First-principles data

TPSS gives MnFe2Pd4Pt5 (Pmm2) a net magnetization of 1.10 μB/atom.
When Fe (Im-3m) is measured, the saturation moment per atom is 2.2 μB (bcc). PBEsol predicts that alpha-Fe has a net magnetization of 2.18 μB/atom.
PBE predicts that a sheet of CrI3 has a net magnetization of 0.75 μB/atom.
r2SCAN predicts that Ti3Mo (Fm-3m) (remark: doubtful) has a net magnetization of 0.65 μB/atom.
Experiment gives MnO6ReSr2 (double perovskite, P21/c) a saturation moment per atom of 0.28 μB (4.2 K, at 5 T). vdW-DF-C09 gives MnO$_{6}$ReSr$_{2}$ (#225) (remark: doubtful) a net magnetization of 0.16 μB/atom.
PBE predicts that AgCoCuSn (#216) has a net magnetization of 0.22 μB/atom.
PBEsol gives a nanosheet of SSeV a net magnetization of 0.28 μB/atom.
PBEsol gives Co$_{3}$Fe$_{4}$Ni (#65) (+0.75% [010] uniaxial strain) a net magnetization of 2.15 μB/atom.